Task: estimate the r²SCAN result for triclinic Nb4O9(O2) (P1, No. 1).
Answer: average volume per atom 11 Å³/atom

Task: estimate the HSE06+D3 result for InAl3Sb4 (I-42m).
Answer: calculated direct gap E_g^dir 1.76 eV, calculated band gap in the presence of spin-orbit coupling 1.37 eV, theoretical density 4.84 g/cc and decomposition energy ΔE_d (compound minus competing phases) 2 meV atom⁻¹

Q: What does r²SCAN give for tetragonal Sr2TaO4 (I4/mmm, No. 139)?
A: The max. atomic moment is 0.22 Bohr magnetons, the magnetization is 0.00 T, the unsigned degree of spin polarisation at E_F is 0.00 % and the ferromagnetic stabilization energy relative to the lowest competing magnetic order is -16 meV per magnetic atom.

Task: estimate the r²SCAN result for tetragonal Ba2Sc8Ir5Cu3 (P4/nmm, No. 129).
Answer: magnetization M 0.0 Bohr magnetons per atom

Task: estimate the r²SCAN+rVV10 result for Na2Sc3Cu4Sn4 (R-3m).
Answer: theoretical density 5.73 g/cc, decomposition energy ΔE_d (compound minus competing phases) 67 meV atom⁻¹, energy of cohesion 3.91 eV per atom and density of states at the Fermi energy 0.26 per eV per atom

In the lab, Si3N4 (P63/m) shows an electronic permittivity of 4.
Q: What does r²SCAN give for β-trisilicon tetranitride?
A: The optical dielectric constant calculated with r2SCAN is 4.00.

Task: estimate the r²SCAN result for CsSc16N16 (Cmmm).
Answer: E_form -2.0 eV per atom

Q: What does r²SCAN+U give for orthorhombic CaNiMnO4 (Pmc2_1, No. 26)?
A: The magnetization M is 0.0 Bohr magnetons per atom.

Task: estimate the r²SCAN result for orthorhombic tantalum oxide phosphate (Pnma, No. 62).
Answer: calculated bandgap energy 3.5 eV

Q: What does r²SCAN+U give for Nd3Fe5O12 (Ia-3d)?
A: The theoretical density is 5.94 g/cc and the decomposition energy ΔE_d (compound minus competing phases) is 3 meV atom⁻¹.

Task: estimate the r²SCAN+D4 result for tetragonal BiGaO3 (P4mm, No. 99).
Answer: magnetization M 0.0 Bohr magnetons per atom

Task: estimate the r²SCAN+rVV10 result for ZrTiBi (I4/mmm).
Answer: theoretical density 8.86 g/cc, energy of cohesion 4.87 eV per atom and density of states at the Fermi energy 0.463 per eV per atom